Calculations on triclinic FeIn<sub>8</sub>(PF<sub>6</sub>)<sub>7</sub>F<sub>6</sub> (P1) with r2SCAN meta-GGA yield a density ρ of 3.57 g/cm^3, an energy relative to competing phases of 78 meV/atom and a cohesion energy of 4.00 eV atom⁻¹. With r2SCAN meta-GGA, we obtain for NaSrBO3 (P21/c) a bulk elastic modulus of 80 GPa. With r2SCAN meta-GGA, we obtain for a H interstitial defect in orthorhombic MgTa<sub>2</sub>N<sub>4</sub> (Cmcm) (remark: may include the filling of a band) an E<sub>bind</sub> (single H interstitial) of -0.08 eV. With r2SCAN+rVV10, we obtain for CrVO4-type InPO4 (Cmcm) a bulk elastic modulus of 104 GPa. When InPO4 (Cmcm) is measured, the bulk modulus is 97 GPa (powder, synchrotron XRD in a diamond anvil cell). With r2SCAN meta-GGA, we obtain for the (0001) facet of hexagonal MnAl<sub>3</sub> (P-6m2) a γ<sub>surf</sub> of 1.4 J/m². With r2SCAN meta-GGA, we obtain for monoclinic Co<sub>7</sub>Al<sub>3</sub> (C2/m) an enthalpy of formation of -0.3 eV atom⁻¹. Calculations on the (001) facet of tetragonal Cu<sub>2</sub>CdGeTe<sub>4</sub> (I-42m) with RPBE (remark: relaxed again to a volume 9% larger than its try's) yield a RPBE-calculated adsorption energy E<sub>ads</sub> for CO of -0.42 eV, a RPBE-calculated adsorption energy E<sub>ads</sub> for COOH of 0.56 eV and a CO adsorption energy minus COOH adsorption energy using the RPBE functional of -0.99 eV. Calculations on rhombohedral Hf<sub>35</sub>Al<sub>14</sub>C<sub>21</sub>Br (R3) (no spin) with r2SCAN meta-GGA yield a density ρ of 10.30 g/cm^3, a cohesion energy of 6.93 eV atom⁻¹ and a DOS(E<sub>F</sub>) of 0.291 per eV per atom. Calculations on an Ag interstitial defect in orthorhombic SrMg<sub>2</sub>O<sub>3</sub> (Immm) with r2SCAN, against HSE06's band edges yield a donor ionisation energy (E<sub>C</sub> − E<sub>D</sub>) of 1.42 eV and a trap depth of the deepest defect level, relative to the nearest band edge of 1.42 eV. With HSE06 hybrid DFT, we obtain for trigonal Mg<sub>3</sub>Nb<sub>6</sub>O<sub>11</sub> (P-3m1) a calculated E<sub>g</sub> (direct) of 1.71 eV, a density ρ of 5.72 g/cm^3 and an energy relative to competing phases of -24 meV/atom. Calculations on Eu3InO (Pm-3m) with a learned potential, quasi-harmonic to first order, on a structure that the potential relaxed and DFT didn't yield an average linear thermal expansion coefficient at 300 K (machine-learning potential) of 16.8 10⁻⁶/K, an average linear CTE (300–1000 K, MLIP) of 17.4 10⁻⁶/K, a Grüneisen parameter γ at 300 K (MLIP) of 1.45, an α<sub>V</sub> K<sub>T</sub> (300 K, ML potential) of 2.20 MPa/K, an axial thermal expansivity along a at T = 300 K using a machine-learned force field of 16.8 10⁻⁶/K and a linear thermal expansivity parallel to b at T = 300 K (machine-learned force field) of 16.8 10⁻⁶/K. With r2SCAN+rVV10, we obtain for rhombohedral CeNdS<sub>2</sub> (R-3m) an elongation of the Wulff shape of 1, an equilibrium crystal shape (ECS) flatness of 1.001, an area fraction of the dominant facet family in the Wulff shape of 98 %, a weighted surface energy γ̄ (Wulff shape) of 0.87 J/m² and an energy of formation for a particle 5 nanometres in size of -2.163 eV atom⁻¹.